Calculated properties

Calculations on t-tellurium ((0001) biaxial strain, ε$_∥$ = +2%, ε$_⊥$ = 0) with LDA (remark: without LO-TO splitting) yield a maximum zone-center phonon frequency (no LO-TO splitting) of 124 1/cm. In experiments on unstrained Te (P3221), the highest zone-centre phonon is 141 cm⁻¹ (Raman at room temperature). Calculations on Ge3C (P-3m1) with PET-OMat-S (machine-learned potential) (remark: without LO-TO splitting) yield a maximum zone-center phonon frequency (no LO-TO splitting) of 834 1/cm. Calculations on ScInN$_2$ (R$\bar{3}$m, No. 166) with r²SCAN (remark: without LO-TO splitting) yield a maximum zone-center phonon frequency (no LO-TO splitting) of 600 1/cm. With MACE-MPA-0+D3(BJ) (machine-learned potential), we obtain for In$_3$GaTe$_4$ (P3m1, No. 156) (remark: without LO-TO splitting) a maximum zone-center phonon frequency (no LO-TO splitting) of 228 1/cm. With SevenNet-0 (machine-learned potential), we obtain for Ba$_3$AlPO$_7$ (P6$_3$mc, No. 186) (remark: without LO-TO splitting) a maximum zone-center phonon frequency (no LO-TO splitting) of 1055 1/cm. With r²SCAN, we obtain for ZrBeSi (P6$_3$/mmc, No. 194) (remark: without LO-TO splitting) a maximum zone-center phonon frequency (no LO-TO splitting) of 676 1/cm. With PET-OMat-S (machine-learned potential), we obtain for c-boron monophosphide ((001) biaxial strain, ε$_∥$ = +2.25%, ε$_⊥$ = 0) (remark: without LO-TO splitting) a maximum zone-center phonon frequency (no LO-TO splitting) of 768 1/cm. In experiments on unstrained BP (zinc blende, F-43m), the highest zone-centre phonon is 794 cm⁻¹ (300 K, Raman scattering). Calculations on TaP (tantalum monophosphide) (P$\bar{6}$m2, No. 187) (-1.2% biaxial strain parallel to (0001)) with r²SCAN (remark: without LO-TO splitting) yield a maximum zone-center phonon frequency (no LO-TO splitting) of 369 1/cm. When unstrained TaP (I41md) is measured, the highest zone-centre phonon is 411 cm⁻¹ (single crystal, Raman at room temperature). Calculations on KLiTe (P4/nmm, No. 129) (-1% biaxial strain parallel to (001)) with GGA-PBE (remark: without LO-TO splitting) yield a maximum zone-center phonon frequency (no LO-TO splitting) of 330 1/cm. Calculations on Co$_3$Pd (P$\bar{6}$m2, No. 187) with PET-OMat-S (machine-learned potential) (remark: without LO-TO splitting) yield a maximum zone-center phonon frequency (no LO-TO splitting) of 279 1/cm. Calculations on RhIrO4 (Cmmm) (at 8 GPa) with GGA-PBEsol (remark: without LO-TO splitting) yield a maximum zone-center phonon frequency (no LO-TO splitting) of 790 1/cm. Calculations on In$_3$BP$_2$As$_2$ (R3m, No. 160) with GGA-PBE (remark: without LO-TO splitting) yield a maximum zone-center phonon frequency (no LO-TO splitting) of 677 1/cm. Calculations on InGaS2 (P-6m2) with MACE-MPA-0+D3(BJ) (machine-learned potential) (remark: without LO-TO splitting) yield a maximum zone-center phonon frequency (no LO-TO splitting) of 327 1/cm. With PET-OMat-S (machine-learned potential), we obtain for ScMoMnCo (P4mm, No. 99) (remark: without LO-TO splitting) a maximum zone-center phonon frequency (no LO-TO splitting) of 308 1/cm. With r²SCAN, we obtain for YGa$_2$ (P6/mmm, No. 191) (under uniaxial strain of -3% in the [0001] direction) (remark: without LO-TO splitting) a maximum zone-center phonon frequency (no LO-TO splitting) of 276 1/cm. With MACE-MPA-0 (machine-learned potential), we obtain for MnCoNi (I4mm, No. 107) (remark: without LO-TO splitting) a maximum zone-center phonon frequency (no LO-TO splitting) of 204 1/cm. With PET-MAD-S 1.6 (machine-learned potential), we obtain for a freestanding sheet of As$_2$S$_3$ (arsenious sulfide) (in-plane uniaxial ε = -2%, ⊥ shortest lattice translation) (remark: doubtful: it relaxed to a cell whose proportions differ from the given one's by over 8%; without LO-TO splitting) a maximum zone-center phonon frequency (no LO-TO splitting) of 390 1/cm. With PET-MAD-S 1.6 (machine-learned potential), we obtain for In4Ga2As3Sb3 (P3m1) (remark: without LO-TO splitting) a maximum zone-center phonon frequency (no LO-TO splitting) of 251 1/cm. With SevenNet-0 (machine-learned potential), we obtain for Cu$_2$InAlO$_4$ (C2/m, No. 12) (remark: without LO-TO splitting) a maximum zone-center phonon frequency (no LO-TO splitting) of 671 1/cm. With MEAM (force field), we obtain for Fe$_9$Co$_5$Ni$_2$ (P4/mmm, No. 123) (remark: without LO-TO splitting) a maximum zone-center phonon frequency (no LO-TO splitting) of 307 1/cm. Calculations on cubic SrTiO3 (Pm-3m) with GGA-PBE (remark: without LO-TO splitting) yield a maximum zone-center phonon frequency (no LO-TO splitting) of 509 1/cm. Experiment gives it a highest zone-centre phonon of 546 cm⁻¹ (cubic perovskite, earlier experimental reports). Calculations on PbZnI$_4$ (R$\bar{3}$m, No. 166) with LDA (remark: without LO-TO splitting) yield a maximum zone-center phonon frequency (no LO-TO splitting) of 160 1/cm. Calculations on Al$_2$B$_2$N$_2$AsP (P$\bar{6}$m2, No. 187) (under +3.6% shear between [11$\bar{2}$0] and [0001]) with MACE-MPA-0+D3(BJ) (machine-learned potential) (remark: doubtful: it relaxed to a cell whose proportions differ from the given one's by over 8%; without LO-TO splitting) yield a maximum zone-center phonon frequency (no LO-TO splitting) of 839 1/cm. With SevenNet-0 (machine-learned potential), we obtain for Mn4GaAlB4 (C2/m) (remark: without LO-TO splitting) a maximum zone-center phonon frequency (no LO-TO splitting) of 723 1/cm. Calculations on HgZnSSe (Pmm2, No. 25) with r²SCAN (remark: without LO-TO splitting) yield a maximum zone-center phonon frequency (no LO-TO splitting) of 265 1/cm. With PET-OMat-S (machine-learned potential), we obtain for In4Al4N5P3 (Pm) (remark: without LO-TO splitting) a maximum zone-center phonon frequency (no LO-TO splitting) of 695 1/cm. Calculations on Hg$_2$Be$_3$S$_4$Se (R3m, No. 160) with PET-MAD-S 1.6 (machine-learned potential) (remark: without LO-TO splitting) yield a maximum zone-center phonon frequency (no LO-TO splitting) of 626 1/cm. Calculations on Mg3ZnSe4 (Cmmm) with SevenNet-0 (machine-learned potential) (remark: without LO-TO splitting) yield a maximum zone-center phonon frequency (no LO-TO splitting) of 292 1/cm. With GGA-PBE, we obtain for orthorhombic tridymite (silicon(IV) oxide) (C222$_1$, No. 20) (+1% biaxial strain parallel to (001)) (remark: without LO-TO splitting) a maximum zone-center phonon frequency (no LO-TO splitting) of 1215 1/cm. Experimentally, unstrained SiO2 (rutile (stishovite), P42/mnm) has a highest zone-centre phonon of 967 cm⁻¹ (Raman scattering). Calculations on cubic KPbCl$_3$ with SevenNet-l3i5 (machine-learned potential) (remark: without LO-TO splitting) yield a maximum zone-center phonon frequency (no LO-TO splitting) of 127 1/cm. With PET-OMat-S (machine-learned potential), we obtain for NaLiSb2Se4 (Cm) (remark: without LO-TO splitting) a maximum zone-center phonon frequency (no LO-TO splitting) of 253 1/cm. With AM05, we obtain for CsPbBr$_2$Cl (P4/mmm, No. 123) (+1% biaxial strain parallel to (110)) (remark: without LO-TO splitting) a maximum zone-center phonon frequency (no LO-TO splitting) of 134 1/cm.